First-principles data

DFT (LDA) gives monoclinic ScIn₂AlO₆ (Cm) a mean interatomic distance between indium and its 4 nearest neighbouring atoms of 2.080 Å. DFT (r2SCAN) gives orthorhombic ordered Si₀.₅Ge₀.₅ (Imm2) a calculated maximum gap around the Fermi energy of 0.202 eV and a calculated gap between the highest occupied and lowest unoccupied levels of 0.202 eV. In experiments on Si0.5Ge0.5 (alloy, amorphous), the optical gap is 1.45 eV (film, hydrogenated a-Si,Ge:H, about 50 at.% Ge, glow discharge, Tauc plot). DFT (r2SCAN) gives Co substituting for Ni in NiAl (R-3m) (1 in 16) a near-Fermi-level density of states (DOS, window half-width ≈ 0.4 eV) of 0.511 states/eV per atom. DFT-PBE predicts that the neutral Li self-interstitial in cubic Li (Im3̄m) (calculated in a cell of 54 atoms) has a largest displacement magnitude among host-lattice atoms of 1.215 Å. DFT-PBE predicts that an Al-on-Ga substitution (3-fold site) in tetragonal LuCoGa₅ (P4/mmm) (1 out of 20) has a substitution energy of -0.09 eV. SCAN predicts that the monoclinic MgZn₂S₃(010) surface (Cm) (film thickness 17.2 Å) has an E_vac − E_CBM of 2.98 eV. DFT (r2SCAN) predicts that Al has a near-Fermi-level density of states (DOS, window half-width ≈ 0.4 eV) of 0.352 states/eV per atom. DFT-PBEsol gives a neutral vacancy on the In sublattice (site 5 of 6) in monoclinic In₆PAs₅ (Cm) (36-atom cell, chemical potentials of the pure elements) a defect formation energy of 3.30 eV. WC gives a Sb-on-Mo substitution in hexagonal TaMoTe₄ (P6̄m2) (1 out of 4) (remark: doubtful) a near-Fermi-level density of states (DOS, window half-width ≈ 0.4 eV) of 0.636 states/eV per atom. DFT-PBEsol gives a neutral Ga-on-Sb antisite defect (site 2 of 2) in trigonal Ga₃PSb₂ (P3m1) (calculated in a cell of 24 atoms) an average nearest-neighbor outward relaxation at the defect site of -0.149 Å and a largest displacement magnitude among host-lattice atoms of 0.155 Å. DFT-PBEsol predicts that the tetragonal YInN₂(110) surface (P4/mmm) (film thickness 11.9 Å) has a near-Fermi-level density of states (DOS, window half-width ≈ 0.2 eV) of 0.044 states/eV per atom. DFT-PBEsol predicts that the L12 HfAl₃(111) surface (film thickness 7.0 Å) has a work function of 4.52 eV. DFT-PBEsol gives the (110) surface of DyPtBi (F-43m) (4.7 Å film) a mean NN distance of 2.709 Å, a distance between the top and bottom atomic planes of the slab of 2.649 Å and a shortest nearest-neighbor distance of 2.658 Å. PET-OMAD-S+D3(BJ) (machine-learned potential) predicts that a 2D form of trigonal HfSSe (P3m1) (3L) has a cleavage energy of 0.71 J/m². LAK predicts that zinc-blende GeC (F-43m) has an ω_max(Γ) of the simulation cell of 756.2 cm-1. PET-OMat-S (machine-learned potential) gives the tetragonal HfSiO₄(110) surface (I4₁/amd) (film thickness 4.6 Å) a surface energy σ of 1.21 J/m². DFT-PBEsol gives a neutral In vacancy in InGaN2 (P3m1) (36-atom cell) an average nearest-neighbor outward relaxation at the defect site of 0.063 Å and a largest displacement magnitude among host-lattice atoms of 0.234 Å. MS2 predicts that tetragonal TiNbO₄ (I4̄m2) has a net magnetization of 0.13 μ_B/atom. PBE+D3(BJ) predicts that a neutral Ga-on-Te antisite defect (site 2 of 2) in trigonal ordered GaTe₀.₅Se₀.₅ (P3m1) (calculated in a cell of 32 atoms) has an average nearest-neighbor outward relaxation at the defect site of -0.296 Å and a largest displacement magnitude among host-lattice atoms of 0.296 Å. Stillinger-Weber (force field) predicts that monoclinic Cd₄Zn₂Te₃S₃ (C2) has an isotropic shear modulus μ (Hill approximation) of 28.37 GPa, a Young's modulus (Voigt–Reuss–Hill average) of 73.29 GPa, an ω_max(Γ) of the simulation cell of 409.3 cm-1, an enthalpy of mixing ΔH_mix from the C2 end members Cd₂ZnTe₃ and Cd₂ZnS₃ of 38.48 meV atom⁻¹, a Poisson's ratio from the Hill-averaged bulk and shear moduli of 0.292 and an aggregate compressional wave velocity VP of 4.246 km/s. WC gives the 2H-ZnS(112̄0) surface (film thickness 7.7 Å) an E_vac − E_CBM of 3.71 eV. In experiments on ZnS (phase not stated), the electron affinity is 3.8 eV. DFT-PBE predicts that the (101̄1) surface plane of brizziite (NaSbO₃) (film thickness 13.5 Å) has an E_vac − E_CBM of 4.52 eV. DFT (r2SCAN) predicts that a 2D form of hexagonal MoSSe (P6₃mc) (2L) has a calculated energy band gap of 0.95 eV. As measured, MoSSe (Janus 1H monolayer, P3m1) has an optical gap of 1.75 eV (monolayer, 77 K, photoluminescence). PET-OMAD-S (machine-learned potential) predicts that monoclinic ordered In₀.₅Ga₀.₂₅Al₀.₂₅Sb₀.₃₇₅As₀.₆₂₅ (Pm) has a mean atomic volume of 27.8 Å3/atom.